Simulation summary

r²SCANh predicts that Ta2O5 (C2) has a calculated bandgap of 3.69 eV. In experiments on Ta2O5 (orthorhombic), the band gap is 4.1 eV.

HSE06 hybrid DFT predicts that NaAcS2 (R-3m) has a calculated bandgap of 3.69 eV.

r²SCAN+U predicts that monoclinic CaLaFeSnO6 (Pc, #7) has an average volume per atom of 12.4 Å³ per atom.

ensemble Monte Carlo (on r²SCAN's valleys corrected by HSE06) predicts that GaAl2N3 (Cm) has a transient electron drift velocity averaged over the initial 50 nm at 300 kV/cm of 2.60 10⁷ cm/s and a v_drift (electrons, F = 300 kV/cm) of 2.70 10⁷ cm/s.

r2SCAN meta-GGA gives monoclinic Sc2ZrN3 (C2/m, #12) (spin-orbit: if heavy) a phonon-limited resistivity at 300 K along the most conductive direction (r2SCAN, with any spin-orbit correction) of 10.97 μΩ cm, a resistivity anisotropy ρ_max/ρ_min (r2SCAN, with any spin-orbit correction) of 1.03, an electron-phonon resistivity at 77 K in the Ziman approximation of 0.41 μΩ cm, a temperature coefficient of the phonon-limited resistivity at 300 K (r2SCAN, with any spin-orbit correction) of 0.513 % per K, a r2SCAN Drude scattering time τ of electrons at 300 K, including any SOC correction of 13.9 fs and a bare plasma frequency from the r2SCAN functional, after any correction for spin-orbit effects of 5.63 eV.

HSE06 hybrid DFT predicts that Ruddlesden-Popper Ca3Ti2O7 has a calculated bandgap of 4.09 eV. When it is measured, the band gap is 3.94 eV (single crystal, 300 K, optical absorption).

r2SCAN meta-GGA gives a (02-21)-oriented surface of rhombohedral Rb4CdBr6 (R-3c, #167) a surface formation energy of 0.19 J/m^2.

a photodiode's simulation (drift-diffusion, with HSE06's gap and AMSET on r²SCAN's bands) gives CuCd2GaTe4 (I-4) (wavelength: 470, thickness: 500, diameter: 20, bias: 1.2, gap: HSE06, bands: semilocal) a QE at 470 nm of 100 % and a photodiode saturation current density of 7346.4 A/cm².

HSE06 hybrid DFT gives orthorhombic MgCd2Se2S (Cmc21, #36) a formation energy from the elements of -1.00 eV per atom.

OFR2 gives Ag5Ga (C2/m) a D_calc of 10.13 g/cm3 and a Fermi-level density of states of 0.30 per eV per atom.

Boltzmann equation in the hybrid HSE06 predicts that monoclinic V2O3 (vanadium sesquioxide) (C2/c, #15) (remark: without scattering by spins) has a κph anisotropy ratio (max/min, 300 K, HSE06-BTE) of 1.12, a HSE06 Boltzmann-transport lattice thermal conductivity κl along the poorest-conducting direction at 300 K of 20.89 W m-1 K-1 and a direction-averaged lattice thermal conductivity κ_lat at 300 K from the HSE06 phonon BTE of 22.04 W m-1 K-1.

strained cells' stresses (r²SCAN+rVV10) predicts that Mg2CdSeS2 (Cmc21) has a P-wave modulus (AMSET input) of 82 GPa.